Computed values

trigonal Al2O3 (space group P-3m1, #164)
functional: r²SCAN, quasi-harmonic to first order
r²SCAN orientation-averaged coefficient of linear thermal expansion at 300 K: 4.1 ppm/K
mean α_L (r²SCAN, 300–1000 K): 6.0 ppm/K
thermodynamic Gruneisen parameter γ_th at T = 300 K from the r2SCAN meta-GGA: 0.85
constant-volume thermal pressure coefficient at 300 K from the r2SCAN functional: 2.20 MPa/K
observed: Al2O3 (R-3c): linear thermal expansion coefficient = 5.5 10⁻⁶/K (polycrystal, 293 K); Al2O3 (α-Al2O3, R-3c): Grüneisen parameter = 1.27 (298 K)